Calculated properties

## Ga2Y in P6/mmm, #191
PBE results
volume: 21.1 Å³/atom
measured: volume 21.10 Å³/atom (diffraction)

## MoCl3 in Pmmn
PBE results
density: 2.59 g/cm³
energy above competing phases: -3 meV/atom
cohesive energy: 3.60 eV/atom
measured: MoCl3 (α, C2/m): density 3.74 g/cm³

## V3S4 in C2/m
PBE results
net magnetic moment: 0.00 μB/atom

## Mn2Ge5O12 in P-1
r²SCAN+U+rVV10 results
net magnetic moment: 0.00 μB/atom

## Fe2Ga2TiN5 in P1
r2SCAN results
net magnetic moment: 0.00 μB/atom

## Ac3BiSe3 in R3c
r²SCAN+rVV10 results
volume: 31.4 Å³/atom

## AgBiW2O8 in I-4
HSE06 results
volume: 13.7 Å³/atom

## Hg2Cs2I5Br in C2, #5
r2SCAN results
volume: 47.1 Å³/atom